Calculated properties

WMoS<sub>3</sub>Te [P3m1] by PBE+D3(BJ) => cell parameter a 3.231 Å, length of lattice vector c 12.53 Å, density 7.383 g/cc, mean nearest-neighbour distance 2.461 Å
tin dioxide [Fd-3m] by PET-MAD-S 1.6+D3(BJ) (machine-learned potential) => mean atomic volume 28.3 Å³ per atom; vs experiment: SnO2 (P42/mnm): volume 11.92 Å³/atom (diffraction)